crystal; symmetry; case; theory; remark; result; measured
anduoite (RuAs2); -; -; B3LYP; -; "cell length a 5.477 Å; b-axis length 6.278 Å; c lattice constant 3.046 Å"; a = 5.41, b = 6.17 Å (on the paper's own axes)
CdSiP2 chalcopyrite; -; on the r2SCAN structure; B3LYP; -; calculated electronic band gap 2.58 eV; band gap 2.2 eV
LiCaAlF6 (LiCAF); -; -; r²SCAN+D4; -; "modulus of elasticity in shear (isotropic) 39.7 GPa; effective isotropic Young modulus Y 101 GPa; orientation-averaged Poisson's ratio 0.278; C11 127 GPa; C12 47.0 GPa; C13 56.2 GPa"; Young's modulus 96 GPa (trigonal, 300 K)
alpha-Na2IrO3; -; -; rev-vdW-DF2; -; calculated electronic band gap 0.00 eV; band gap 0.42 eV (Mott gap, approximate)
BaB6; Pm-3m, cubic; on the r2SCAN structure; GLLB-SC; -; calculated electronic band gap 0.19 eV; -
B2 LuIr; Pm-3m; -; RPBE; -; formation energy -0.87 eV per atom; formation enthalpy -171 kJ/mol (298 K, high temperature calorimetry)
CsCl-type HfRh; -; -; vdW-DF2; -; cell length a 3.339 Å; a = 3.227 Å (diffraction)
V2C; Pbcn, orthorhombic; -; DFT (r2SCAN); -; formation energy -0.56 eV per atom; V2C (phase not stated): formation enthalpy -147.5 kJ/mol (298 K)
Cr2O3; R-3c; -; rev-vdW-DF2; -; formation energy -2.13 eV per atom; formation enthalpy -1140 kJ/mol
fct FePt; -; -; vdW-DF2; -; formation energy -0.20 eV per atom; formation enthalpy -45.9 kJ/mol (give or take 0.02)
Ti3GeC2; P6_3/mmc, hexagonal; -; HSEsol; the same as without the splitting, since it is a metal in HSEsol; highest zone-centre mode frequency (LO/TO splitting included) 713 cm-1; -
OsSb2; Pnnm, orthorhombic; -; B3LYP; -; cell volume per atom 22.4 Å3/atom; volume 20.95 Å³/atom (diffraction)